crystal  space group  case  functional  result  experimental value
B2O3  P63  -  r2SCAN+rVV10  volume per atom 21 Å3/atom  B2O3 (P3121): volume 9.05 Å³/atom (diffraction)
tetragonal W9Si  P4_2/mmc  -  r2SCAN  formation enthalpy 0.1 eV atom⁻¹  -
cubic GeO2  Fd-3m  (100) surface plane  r2SCAN  surface energy 1.1 J/m^2  -
tetragonal Zn3Hf  I4/mmm  (110) surface plane  r2SCAN  surface energy 1.6 J/m^2  -